DFT results

ReSSe, nanosheet / DFT-PBE / work function 4.18 eV
Pt2NCl (space group P42), +1.5% biaxial strain in the (001) plane / DFT-PBE / mean distance to the nearest neighbour 2.016 Å / shortest distance from Cl to its first shell of neighbours 2.329 Å / longest distance from Cl to its first shell of neighbours 2.485 Å
AlCuO$_{2}$ (space group #156) / PBE+D3(BJ) (remark: doubtful: it includes the strain energy of another functional's geometry) / formation energy -1.58 eV per atom
NbBiLi$_{2}$O$_{6}$ (space group #38), +1.5% uniaxial strain along [010] / B3LYP / theoretical band gap 2.12 eV
ordered Sn$_{0.75}$Si$_{0.25}$O$_{2}$ (space group #148), +3% uniaxial strain along [11-20] / DFT-PBE / electron effective mass 0.14 electron masses
Cs$_{2}$O (space group #166), +4.5% shear strain between [0001] and [1-100] / PBE0@PBE / theoretical smallest direct gap 3.043 eV; vs lab value: unstrained Cs2O (R-3m): smallest direct gap 2.2 eV (powder, 4.2 K, optical absorption)
ordered Ga$_{0.5}$Al$_{0.5}$As (space group #156), -2.4% biaxial strain in the (0001) plane / GFN1-xTB (tight binding) (remark: without LO-TO splitting) / highest zone-center phonon 349 cm⁻¹
HfSrH$_{6}$ (space group #166) / PET-OMat-S (machine-learned potential) / formation energy -0.25 eV per atom
2H-WTe$_{2}$ / rev-vdW-DF2 / bulk modulus 40 GPa
ordered GaP$_{0.25}$As$_{0.25}$Sb$_{0.5}$ (space group #8), +0.8% biaxial strain in the (001) plane / hybrid DFT (HSE06) / theoretical smallest direct gap 1.010 eV
ordered In$_{0.4}$Ga$_{0.4}$Al$_{0.2}$Sb (space group #160) / rev-vdW-DF2 (remark: doubtful: it includes the strain energy of another functional's geometry) / formation energy -0.08 eV per atom
ordered Sc$_{0.5}$In$_{0.5}$Co$_{3}$N (space group #123) / PET-OMat-S (machine-learned potential) / shear modulus (Hill average) 80.80 GPa / Young's modulus (Hill average) 209.6 GPa / elastic constant C11 291.0 GPa / elastic constant C12 112.5 GPa / elastic constant C13 112.8 GPa / elastic constant C33 289.5 GPa